Q: What does r²SCAN give for HfGa2 in I41/amd?
A: The volume is 17 Å³ per atom.
In the lab, it shows a volume of 17.36 Å³/atom (diffraction).

Q: What does r2SCAN+rVV10 give for B7O2N5F2 in #4?
A: The volume is 10 Å³ per atom.

Q: What does r²SCAN give for Ba3Ag8 in Immm?
A: The volume is 28 Å³ per atom.

Task: estimate the r²SCAN result for Ba4Zn2O in #123.
Answer: volume 33 Å³ per atom

Q: What does GGA-PBEsol give for molybdenum monocarbide in #71?
A: The volume is 10 Å³ per atom.

Task: estimate the r²SCAN result for HfTi2N3 in #164.
Answer: volume 10 Å³ per atom

Task: estimate the r²SCAN result for Zr24RuW7N48 in #8.
Answer: volume 12 Å³ per atom

Q: What does r²SCAN give for NiAu30ZnTl16As4P28 in #6?
A: The volume is 22 Å³ per atom.

Q: What does HSE06 give for BaSrO2 in #123?
A: The volume is 19 Å³ per atom.

Task: estimate the r2SCAN+rVV10 result for LiMg2InO4 in I4/mmm.
Answer: volume 10 Å³ per atom

Q: What does r²SCAN give for AcThB4C2 in R-3m?
A: The volume is 13 Å³ per atom.

Q: What does SCAN give for Mg2SeS in #59?
A: The volume is 23 Å³ per atom.

Task: estimate the r²SCAN result for Y4As3Se in #221.
Answer: volume 24 Å³ per atom

Task: estimate the r²SCAN result for LaGdUO6 in #11.
Answer: volume 14 Å³ per atom

Task: estimate the r2SCAN+U result for Mg4V2O9 in #72.
Answer: volume 13 Å³ per atom

Task: estimate the r2SCAN+rVV10 result for Pb2Y7Bi6CdTe24 in #160.
Answer: volume 35 Å³ per atom